DFT results

crystal  symmetry  functional  volume [Å³/atom]  experimental value
NiSe4S2F2  Cm, #8  LDA  18.4  -
MoWSTe2Se  Pm, #6  r2SCAN+D3(BJ)  22.9  -
L12 InPt3  Pm-3m, #221  PBEsol  15.9  volume = 15.86 Å³/atom (diffraction)
intermetallic Mo6CoIr  Pm-3, #200  PET-OMat-S (machine-learned potential)  15.0  -